Computed values

GGA-PBEsol run on GeP2Pb in #122 (remark: doubtful) finished: electronic density of states near the Fermi level (within about 0.2 eV) = 0.045 states/eV per atom
PBE0@PBE run on Ga4Al4P7As in P3m1 finished: computed VBM–CBM gap = 2.54 eV
PBE+U run on CaNiBO4 in Ccc2 finished: net magnetization = 0.00 μB per atom
PET-MAD-S 1.6 (machine-learned potential) run on C2SbV, free-standing 2D crystal, in-plane strain: -1.2%, biaxial finished: frequency of the lowest Γ-point optical mode (negative values denote imaginary frequencies) = 96.81 cm^-1
r²SCAN run on Au2In3Pd in #160, at 4 gigapascals finished: unit cell dimension a = 4.484 Å, unit-cell parameter c = 21.97 Å, ρ_calc = 11.00 g/cm3, nearest-neighbor distance averaged over all atoms = 2.698 Å, minimum distance from In to its nearest neighbors = 2.664 Å, longest center-to-vertex distance in the In coordination polyhedron = 3.326 Å
GFN1-xTB (tight binding) run on B1 AgBr finished: reciprocal of the direction-averaged inverse hole effective mass = 0.694 m₀ [experiment: hole mass 0.79 m_e (single crystal, polaron mass; one of two values from band anisotropy, cyclotron resonance)]
GLLB-SC run on STe7W4 in #6 finished: CBM effective mass = 0.54 m₀
r2SCAN+rVV10 run on MnFePd2 in I-4m2 finished: cell volume per atom = 14.1 Å³ per atom
PBE+D3 run on MgO in Fm-3m finished: CBM effective mass = 0.34 m₀
PET-OMAD-S (machine-learned potential) run on In2GaP2As in P3m1, +3% biaxial strain in the (10-10) plane finished: strain energy = 15.87 meV atom⁻¹, mean biaxial stress (tension positive) = 3.336 GPa
GGA-PBE run on cubic BaO3Zr in #221, -2.25% biaxial strain parallel to (001) finished: cell volume per atom = 14.7 Å³ per atom [experiment: unstrained BaO3Zr (Pm-3m): volume 14.73 Å³/atom (diffraction)]
r²SCAN run on GaAl2P3 in P3m1 finished: CBM effective mass = 0.34 m₀
GGA-PBEsol run on wurtzite TeZn in #186 (remark: without LO-TO splitting) finished: highest optical phonon frequency at Γ = 184 cm^-1 [experiment: TeZn (zinc blende, F-43m): highest zone-centre phonon 177 cm⁻¹ (single crystal, 300 K, off-resonance Raman)]
Stillinger-Weber (force field) run on CdHg2Te3 in #44, -1% biaxial strain parallel to (010) finished: strain energy = 1.455 meV atom⁻¹, mean biaxial stress (tension positive) = -0.690 GPa
CHGNet 0.3.0 (machine-learned potential) run on A-La2O3 finished: cell volume per atom = 16.7 Å³ per atom [experiment: La2O3 (Ia-3): volume 18.62 Å³/atom (diffraction)]
SevenNet-0 (machine-learned potential) run on Cr3N8Nb2Ti3 in #6 finished: ΔE_f = -1.03 eV per atom
GGA-PBE run on Rb4PtPdF12 in R-3m, at 6 GPa finished: CBM effective mass = 3.16 m₀
GGA-PBE run on Hf2S6Ti in #164 (remark: doubtful: it includes the strain energy of another functional's geometry) finished: ΔE_f = -1.53 eV per atom
r²SCAN run on Al4As3P in #160 finished: cell volume per atom = 22.2 Å³ per atom
PBE+D3(BJ) run on NbPtSe4 in #12 finished: mean bond length between the Se site and its 3 nearest neighbours = 2.574 Å
GGA-PBE run on Ba2S3Zn in #62 finished: cell volume per atom = 27.5 Å³ per atom [experiment: volume 26.74 Å³/atom (diffraction)]
GGA-PBE run on InP in #194 finished: cell volume per atom = 21.6 Å³ per atom [experiment: InP (F-43m): volume 25.27 Å³/atom (diffraction)]
GGA-PBE run on MnInO3 in R3m (remark: not the ground state) finished: net magnetization = 0.80 μB per atom
GGA-PBEsol run on Al4CoPtRh2 in #65 finished: net magnetization = 0.03 μB per atom